Calculated properties

crystal & symmetry & case & theory & remark & result & lab value \\
\hline
monoclinic Cs$_{15}$KCd$_{8}$Pb$_{8}$ intermetallic & Cm, monoclinic & - & HSE06 & - & theoretical widest gap near the Fermi level 0.521 eV; theoretical gap between filled and empty levels 0.521 eV & - \\
monoclinic MgZrGe$_{2}$O$_{7}$ & C2, monoclinic & neutral vacant O site (Va$_\text{O}$) (site 3 of 4), supercell of 33 atoms & r²SCAN0 & - & theoretical widest gap near the Fermi level 6.107 eV; theoretical gap between filled and empty levels 6.107 eV & - \\
LaScO3 & P-6m2 & - & HSE06 & - & theoretical widest gap near the Fermi level 2.866 eV; theoretical gap between filled and empty levels 2.866 eV & LaScO3 (Pnma): band gap 6.0 eV (onset of optical conductivity) \\
orthorhombic Ga$_{3}$AlP$_{2}$As$_{2}$ & Cmm2, orthorhombic & Te substituting for P (Te$_\text{P}$), 1-in-8 replacement & MS-PBEl & - & theoretical widest gap near the Fermi level 1.455 eV; theoretical gap between filled and empty levels 0.000 eV & - \\
Hf4SSe7 & Pm & Zr substituting for Hf (site 3 of 4), 1 in 8 & HISS & - & theoretical widest gap near the Fermi level 1.459 eV; theoretical gap between filled and empty levels 1.459 eV & - \\
monoclinic cesium chromium sulfide CsCr$_{5}$S$_{8}$ & C2/m, monoclinic & Cl substituting for S (Cl$_\text{S}$) (site 1 of 4), 6.25% Cl-doped & BEEF-vdW & not the ground state & theoretical widest gap near the Fermi level 0.334 eV; theoretical gap between filled and empty levels 0.000 eV & - \\
CsAg3Se2 & C2/m & neutral Se vacancy (site 2 of 2), 36-atom cell & revM11 & - & theoretical widest gap near the Fermi level 6.134 eV; theoretical gap between filled and empty levels 6.134 eV & - \\
tetragonal MgGeAs$_{2}$ & I-42d, tetragonal & Se substituting for Ge (Se$_\text{Ge}$), 1-in-8 replacement & revPBE0 & - & theoretical widest gap near the Fermi level 1.327 eV; theoretical gap between filled and empty levels 1.327 eV & - \\
orthorhombic cesium lithium antimonide CsLi$_{2}$Sb & Pmmn, orthorhombic & Sn substituting for Sb (Sn$_\text{Sb}$), 1-in-8 replacement & HISS & doubtful: the run may have ended in a false, metastable or unconverged electronic or spin state & theoretical widest gap near the Fermi level 0.745 eV; largest spin moment on one atom 0.235 μB & - \\
monoclinic calcium magnesium aluminum nitride CaMg$_{2}$Al$_{2}$N$_{4}$ & Cm, monoclinic & - & DD-RSH-CAM & - & theoretical widest gap near the Fermi level 4.006 eV; theoretical gap between filled and empty levels 4.006 eV & - \\
monoclinic Ga$_{3}$Al$_{3}$PAs$_{5}$ & Pm, monoclinic & - & MGGAC & - & theoretical widest gap near the Fermi level 2.139 eV; theoretical gap between filled and empty levels 2.139 eV & - \\
Al5P2As2Sb & R3m & Si substituting for P (site 1 of 2), 1 in 8 & r2SCAN & doubtful: the moment doesn't fit the electron count, so bands are partly filled on this k-mesh & theoretical widest gap near the Fermi level 0.679 eV; theoretical gap between filled and empty levels 0.000 eV & - \\